Calculated properties

The point defect V$_{\mathrm{Cr}}^{×}$ in CCrS (Pmn2$_1$) (24-atom supercell, referenced to the pure elements) was studied in GGA-PBEsol, where its defect formation energy equals 2.43 eV.

Within HSE06@PBE, a 2D sheet of ClRe$_3$Se$_4$ (P$\bar{1}$) (1-layer) is found to have a calculated minimum vertical band gap of 2.104 eV.

The point defect N$_{\mathrm{i}}^{×}$ in bcc Fe (32-site supercell) was studied in GGA-PBEsol, where its D(E) averaged from about 0.4 eV below to about 0.4 eV above E$_F$ equals 0.937 states/eV per atom and its spin polarisation near the Fermi level equals 21.24 %.

Within HSE, the GaMgO$_4$Sc(11$\bar{2}$0) surface (R3m) (4.9 Å thick film) is found to have a calculated E$_g$ of 4.46 eV.

BiSbSeTe$_2$ (R3m) was studied in HSE, where its calculated minimum vertical band gap equals 0.469 eV.

Within GGA-PBE, ordered Hf$_{0.5}$Ti$_{0.5}$Sb$_{0.5}$P$_{0.5}$ (P6$_3$mc) is found to have a ΔE$_f$ of -0.96 eV atom⁻¹.

Within SevenNet-0 (machine-learned potential), the B$_2$Co$_3$Ni(110) surface (Fmm2) (3.6 Å thick film) is found to have an E$_{surf}$ of 2.10 J m⁻².

A neutral O vacancy (site 3 of 6) in In2AlGaO6 (Cm) (30-atom cell) was studied in GGA-PBEsol, where its maximum host-atom displacement equals 0.126 Å.

Within r²SCAN, the point defect Sb$_{\mathrm{Te}}$ (next to 3 Hg and 1 Mg) in ordered Mg$_{0.5}$Hg$_{0.5}$Se$_{0.5}$Te$_{0.5}$ (R3m) (sublattice concentration 1/8) (remark: doubtful: the moment doesn't fit the electron count, so bands are partly filled on this k-mesh) is found to have a total spin moment per cell of 0.557 μ_B and a largest local spin magnetic moment μ$_{spin}$ of 0.100 μ_B.

Within TPSS, a neutral Ta-on-Hf antisite in HfTa2C3 (P-3m1) (24-atom cell) is found to have a D(E) averaged from about 0.4 eV below to about 0.4 eV above E$_F$ of 0.299 states/eV per atom.

Within PET-OMat-S (machine-learned potential), AsGa$_6$P$_2$Sb$_3$ (P31m) is found to have a polycrystalline shear modulus in the Voigt-Reuss-Hill approximation of 31.36 GPa, a Young's modulus (Voigt–Reuss–Hill average) of 78.70 GPa, a maximum zone-centre vibrational frequency of the computational cell of 323.2 cm-1, an E$_{mix}$ (ref. Ga$_2$AsSb and Ga$_2$PSb, both P3m1) of -1.794 meV/atom, an isotropic Poisson ratio (VRH) of 0.255 and an empirically estimated Vickers hardness of 4.735 GPa.

Cu$_2$O$_3$Sr (Cmmm) was studied in CHGNet 0.3.0 (machine-learned potential), where its mean atomic volume equals 13.5 Å³ per atom.

Within HSE06@PBE, the AlGa$_5$P$_6$(010) surface (Cm) (11.7 Å thick film) is found to have a valence band maximum below the vacuum level of 5.84 eV.

A 2D sheet of ordered Mg$_{0.5}$Zn$_{0.5}$Br$_2$ (P2/m) (1-layer) was studied in HSE06+D3(BJ), where its calculated minimum vertical band gap equals 4.955 eV.

Measurements on bulk CuS2Sb (Pnma) find a smallest direct gap of 1.45 eV (powder, diffuse reflectance). the chalcostibite CuS$_2$Sb(010) surface (5.7 Å thick film) was studied in PBE+D3, where its calculated minimum vertical band gap equals 0.856 eV.

Within PET-MAD-S 1.6 (machine-learned potential), ordered TiPtGe$_{0.5}$Si$_{0.5}$ (R3m) is found to have a c$_{44}$ of 61.69 GPa, an isotropic Poisson ratio (VRH) of 0.320, a speed of sound (longitudinal, polycrystalline) of 5.241 km/s, a transverse acoustic velocity v$_T$ in polycrystalline form of 2.694 km/s and a Debye temperature from elastic wave velocities of 348.3 K.

The point defect Ga$_{\mathrm{In}}$ in CaIn$_2$ (P6$_3$/mmc) (6.25% Ga-doped, under -2.4% (0001) epitaxial strain) was studied in AM05 (remark: doubtful: the k-mesh, or the interpolation on it, may be too coarse), where its D(E) averaged from about 0.4 eV below to about 0.4 eV above E$_F$ equals 0.145 states/eV per atom.

The point defect V$_{\mathrm{S}}^{×}$ (site 2 of 2) in HLiS (Pmc2$_1$) (24-site supercell) was studied in rSCAN, where its calculated widest DOS gap near the Fermi level E$_F$ equals 4.069 eV and its calculated electronic gap between occupied and empty levels equals 4.069 eV.

the AlBiInSb(11$\bar{2}$0) surface (R3m) (9.2 Å thick film) was studied in GGA-PBE, where its E$_{surf}$ equals 0.36 J m⁻².

The point defect V$_{\mathrm{Te}}^{×}$ (site 3 of 6) in a sheet of BiSb$_2$ScTe$_6$ (20-site supercell) was studied in GGA-PBEsol, where its distance between the outermost atomic planes equals 7.293 Å, its average outward breathing displacement of the defect's nearest neighbours equals -0.064 Å and its maximum host-atom displacement equals 0.692 Å.

Within GGA-PBEsol, Nb3Mo3Al2C4 (P-3m1) is found to have a D(E) averaged from about 0.4 eV below to about 0.4 eV above E$_F$ of 0.479 states/eV per atom.

Within GGA-PBEsol, the C14 Be$_2$Fe(10$\bar{1}$0) surface (7.2 Å thick film) is found to have a magnetization M of 0.66 Bohr magnetons per atom.

Within r2SCAN+D3(BJ), a neutral Te-on-Se antisite (site 2 of 2) in Cd2SeTe (P2) (24-atom cell, from the pure elements) (remark: doubtful: it includes the strain energy of another functional's geometry) is found to have a defect formation energy of 0.38 eV.

the gamma-N$_5$P$_3$(100) surface (Imm2) (6.5 Å thick film) was studied in GGA-PBEsol, where its E$_{surf}$ equals 3.66 J m⁻².

Experimentally, undoped AgIO4 (I41/a) has a band gap of 1.69 eV (direct). The point defect Se$_{\mathrm{I}}$ in AgIO$_4$ (I$\bar{4}$2m) (sublattice concentration 1/4) was studied in r2SCAN+rVV10, where its calculated widest DOS gap near the Fermi level E$_F$ equals 1.407 eV and its calculated electronic gap between occupied and empty levels equals 0.000 eV.

A sheet of PbSnS2 was studied in PET-MAD-S 1.6 (machine-learned potential), where its in-plane ⟨Y$_{2D}$⟩ equals 45.45 N/m.

The point defect Te$_{\mathrm{Mo}}^{×}$ in MoTaTe$_4$ (P$\bar{6}$m2) (24-site supercell) was studied in rev-vdW-DF2, where its average outward breathing displacement of the defect's nearest neighbours equals 0.219 Å and its maximum host-atom displacement equals 0.219 Å.

Within LDA, Sb$_2$Se$_2$Sn$_2$Te$_3$ (Cm) is found to have a mean atomic volume of 30.1 Å³ per atom.

Within GGA-PBEsol, a 2D sheet of SSeV (P3m1) (N = 3 layers) (remark: doubtful) is found to have a vacuum work function of 4.98 eV.

Experimentally, GaSe (R3m) has a band gap of 3.5 eV (film, doped, 1 layer, 77 K, Scanning tunnelling spectroscopy). A 2D sheet of γ-GaSe (R3m) (N = 2 layers) was studied in r2SCAN+D4, where its calculated minimum vertical band gap equals 2.101 eV.

the AlCu(001) surface (C2/m) (13.0 Å thick film) was studied in r²SCAN, where its D(E) averaged from about 0.2 eV below to about 0.2 eV above E$_F$ equals 0.233 states/eV per atom.

In experiments on PdSe2 (puckered pentagonal layered, Pbca), the work function is 4.88 eV (film, 20 layers, Kelvin probe force microscopy). Within r²SCAN, the cubic PdSe$_2$(001) surface (12.5 Å thick film) is found to have a vacuum work function of 5.06 eV.